Computed values

Compound, Symmetry, Case, experiment, Method, Remark, V/N [Å^3/atom]
ordered Hg0.5Cd0.5S0.5Te0.25Se0.25, "R3m, No. 160", (2+2) SL, -, Stillinger-Weber (force field), -, 27.7
ordered Hf0.5Zr0.5Ni2Si2, "Cmme, No. 67", (2+2) SL, -, r2SCAN, -, 13.4
PdPt2NiSiGe, P3m1, 3 + 3 superlattice, -, MACE-MPA-0 (machine-learned potential), -, 14.9
NbMoS4, "R-3m, No. 166", (2+2) SL, -, GFN1-xTB (tight binding), doubtful: it relaxed to a cell whose proportions differ from the given one's by over 8%, 17.0
ordered BaCuAs0.5Sb0.5, "Pmma, No. 51", -, -, r2SCAN, -, 27.2
Ba3GeO, Pm-3m, -, -, r2SCAN, -, 31.0
V4InGaC2, P-6m2, 3 + 3 superlattice, -, MACE-MPA-0 (machine-learned potential), -, 12.7
Ca2PtRhSi2, "P21/m, No. 11", (2+2) SL, -, r2SCAN, -, 19.8
Nb2Cu, "I4/mcm, No. 140", -, -, PBEsol, -, 15.6
YSeS, "Pmmn, No. 59", (2+2) SL, -, PBEsol, -, 23.2
TaNbCo4, Pmma, 2 + 2 superlattice, -, PBEsol, -, 12.2
CrMoP2, P-3m1, 1 + 1 superlattice, -, LDA, -, 12.8
BaAgS2, "Cmcm, No. 63", -, -, PBEsol, -, 25.3
CaCoRuSiGe, "P4mm, No. 99", (1+1) SL, -, r2SCAN, -, 16.4
TiTe, "P-6m2, No. 187", -, TiTe (P63/mmc): volume 20.34 Å³/atom (diffraction), r2SCAN, -, 21.3
IrCoGe, "P4/nmm, No. 129", -, -, PET-OMat-S (machine-learned potential), -, 13.6